Simulation summary

* VNbC$_{2}$ (vanadium niobium carbide) (space group P$\bar{6}$m2, No. 187): MACE-MPA-0 (machine-learned potential) formation enthalpy -0.35 eV per atom
* K$_{5}$AgS$_{3}$ (potassium silver sulfide) (space group P$\bar{6}$2m, No. 189): DFT-LDA formation enthalpy -0.98 eV per atom
* VCu$_{2}$Ge (vanadium copper germanide) (space group P4/mmm, No. 123): SevenNet-l3i5 (machine-learned potential) formation enthalpy 0.03 eV per atom
* CaGeF4 (space group P4/nmm): DFT-LDA (remark: doubtful: it includes the strain energy of another functional's geometry) formation enthalpy -3.12 eV per atom
* ordered VTa$_{0.5}$Nb$_{0.5}$O$_{4}$ (space group C2/m, No. 12): GGA-PBE formation enthalpy -2.55 eV per atom
* ordered Mg$_{0.4}$Cd$_{0.2}$Hg$_{0.4}$Se (space group I$\bar{4}$m2, No. 119): DFT-LDA formation enthalpy -0.67 eV per atom
* GeNb3C3Sn (space group P3m1): r²SCAN (remark: doubtful: it includes the strain energy of another functional's geometry) formation enthalpy 0.15 eV per atom
* Eu-Ag-Cu compound Eu$_{6}$Ag$_{8}$Cu$_{15}$ (space group Fm$\bar{3}$m, No. 225): PBE+U formation enthalpy -0.07 eV per atom
* B2 TiAl (space group Pm-3m): DFT-LDA formation enthalpy -0.29 eV per atom [measured: TiAl (P4/mmm): formation enthalpy = -72.4 kJ/mol (from fcc Al and alpha-Ti)]
* cadmium antimonide (space group Pmmm, No. 47): GGA-PBE formation enthalpy 0.11 eV per atom [measured: CdSb (Pbca): formation enthalpy = -14.4 kJ/mol, or -0.0746 eV/atom (298 K)]
* Ca$_{3}$BN$_{2}$Br$_{3}$ (space group R32, No. 155): GGA-PBEsol formation enthalpy -1.74 eV per atom
* Mn-Co-Pt-Ni compound MnCoPtNi$_{5}$ (space group Immm, No. 71): AM05 (remark: doubtful: it includes the strain energy of another functional's geometry) formation enthalpy -0.05 eV per atom
* WTaCO (space group P3m1, No. 156): GGA-PBE formation enthalpy -0.50 eV per atom
* Fe2Co3Pt3 (space group R-3m): GGA-PBEsol formation enthalpy 0.00 eV per atom
* GeSc$_{2}$S$_{2}$Te$_{2}$ (space group I$\bar{4}$m2, No. 119): SevenNet-0 (machine-learned potential) formation enthalpy -0.95 eV per atom
* ZrGe$_{3}$O$_{8}$ (space group P2/m, No. 10): MACE-MPA-0 (machine-learned potential) formation enthalpy -2.15 eV per atom
* SiIn (space group I$\bar{4}$m2, No. 119): GGA-PBE formation enthalpy 0.43 eV per atom
* ZrSSe (space group P3m1, No. 156): PET-MAD-S 1.6 (machine-learned potential) (remark: doubtful: it includes the strain energy of another functional's geometry) formation enthalpy -1.68 eV per atom
* TaMoN2 (space group P-6m2): PET-OMAD-S (machine-learned potential) formation enthalpy -0.93 eV per atom
* Ta$_{2}$NbN$_{3}$ (tantalum niobium nitride) (space group P$\bar{6}$m2, No. 187): GGA-PBE formation enthalpy -1.16 eV per atom
* Ti$_{2}$NbMoO$_{8}$ (titanium niobium molybdenum oxide) (space group Pm, No. 6): GGA-PBEsol (remark: doubtful: it includes the strain energy of another functional's geometry) formation enthalpy -2.69 eV per atom
* KLiBi2O6 (space group R3): WC (remark: doubtful: it includes the strain energy of another functional's geometry) formation enthalpy -1.16 eV per atom
* HfTi$_{2}$Cr$_{2}$N$_{5}$ (hafnium titanium chromium nitride) (space group R3m, No. 160): DFT-LDA (remark: doubtful: it includes the strain energy of another functional's geometry) formation enthalpy -1.54 eV per atom
* Ti-Cu compound TiCu (space group R$\bar{3}$m, No. 166): GGA-PBEsol formation enthalpy 0.11 eV per atom [measured: TiCu (P4/nmm): formation enthalpy = -19.2 kJ/mol (powder, high-temperature calorimetry)]
* CuZn2O3 (space group P3m1), P3m1 order with 17% unlike pairs: GGA-PBE formation enthalpy -1.09 eV per atom
* NiZr (space group Pm-3m): SevenNet-0 (machine-learned potential) formation enthalpy -0.34 eV per atom [measured: NiZr (Cmcm): formation enthalpy = -97.1 kJ/mol (powder, calorimetry)]
* Ba-Ag-Al compound BaAg$_{2}$Al (space group R$\bar{3}$m, No. 166): GGA-PBE formation enthalpy -0.29 eV per atom
* InAl2Sb2As (space group P3m1): PET-OMat-S (machine-learned potential) formation enthalpy -0.18 eV per atom
* Y-Au compound YAu$_{2}$ (space group I4/mmm, No. 139): MACE-MPA-0 (machine-learned potential) formation enthalpy -0.86 eV per atom [measured: formation enthalpy = -253.8 kJ/mol (high-temperature direct synthesis calorimetry)]
* ordered Cd$_{0.5}$Hg$_{0.5}$S (space group P3m1, No. 156): GGA-PBE formation enthalpy -0.38 eV per atom
* DyYFe$_{2}$O$_{6}$ (dysprosium yttrium iron oxide) (space group Pmc2$_{1}$, No. 26): PBE+U formation enthalpy -2.90 eV per atom
* Nb5Te4 (space group I4/m): PET-OMat-S (machine-learned potential) formation enthalpy -0.37 eV per atom